GdLiCl4 in I4_1/a; r2SCAN meta-GGA (remark: the magnetic order is undecided); net spin moment: 1.2 μ_B/atom
LiCeBr4F in I-4; r²SCAN+rVV10; net spin moment: 0.0 μ_B/atom
GaCuNi5Te2 in I4mm; r2SCAN meta-GGA (remark: the magnetic order is undecided); net spin moment: 0.0 μ_B/atom
defect chalcopyrite mercury indium selenide; r²SCAN+rVV10; atomic volume: 29 Å3/atom; vs experiment: volume = 28.00 Å³/atom (diffraction)
AlCu2Sr in R-3m; r2SCAN meta-GGA; hyperbolic bandwidth: 0.15 eV; C*_ab: 9; L* value: 83; redness (a*): -5; b* component in CIE L*a*b* color space: 8; minimum ħω_p over polarizations: 2.80 eV
Zn2PtTi in F-43m; linear response in r²SCAN; electron-phonon coupling strength: 0.44
Ta2O4ICl in Amm2; r2SCAN meta-GGA; computed minimum direct energy gap: 1.32 eV
Sc2CdSe4 in Fd-3m; r²SCAN+rVV10; mass per unit volume: 4.86 g/cc; energy above the lowest-energy combination of other phases: -3 meV atom⁻¹; E_coh: 4.56 eV per atom